Calculated properties

formula & symmetry & case & measured & theory & remark & result \\
\hline
YRhTe & F-43m & -0.8% biaxial strain in the (111) plane & - & HSE06 hybrid DFT & - & calculated electronic band gap 0.90 eV \\
PtAl$_7$ & P$\bar{1}$, No. 2 & - & - & PET-OMAD-S (machine-learned potential) & - & G$_{VRH}$ 35.21 GPa; isotropic Young's modulus in the Voigt–Reuss–Hill (VRH) scheme 94.56 GPa; polycrystalline Poisson's ratio ν (Hill average) 0.343; polycrystalline longitudinal sound velocity 5.351 km/s; transverse acoustic velocity v$_T$ in polycrystalline form 2.616 km/s; Θ$_D$ (elastic) 350.9 K \\
Be4Te3O & P-43m & - & - & HSE06 hybrid DFT & - & calculated electronic band gap 0.58 eV \\
rutile IrO$_2$ & - & under +3.38% shear between [100] and [001] & unstrained IrO2 (rutile, P42/mnm): highest zone-centre phonon = 752 cm⁻¹ (A1g, highest of Raman-active modes only, Raman scattering) & DFT (PBEsol) & without LO-TO splitting & ω$_{max}$(Γ) 753 cm^-1 \\
Ta$_2$Mo & P4/nmm, No. 129 & - & - & EAM (force field) & - & lowest optical-branch frequency at the BZ center (negative for an imaginary mode) 75.11 cm^-1 \\
cubic antiperovskite AuCa3N & - & under uniaxial strain of +1.2% in the [001] direction & unstrained AuCa3N (Pm-3m): volume = 22.42 Å³/atom (diffraction) & PET-MAD-S 1.6 (machine-learned potential) & - & volume 22.3 Å^3/atom \\
InTl2 & I4/mmm & - & - & HSE06 hybrid DFT & - & formation energy per atom 0.01 eV per atom \\
MgGa$_5$ & R32, No. 155 & - & - & DFT (PBEsol) & - & density of electronic states g(E) within roughly 0.2 eV on either side of the Fermi level 0.346 states/eV per atom; ħω_p (directional average) 9.668 eV; in-plane Drude plasma frequency 9.585 eV; Drude plasma frequency for light polarized along c 9.832 eV; directionally averaged resistivity–mean free path product 7.113 10⁻¹⁶ Ω m²; ρ$_{0λ}$ within the basal plane 7.174 10⁻¹⁶ Ω m² \\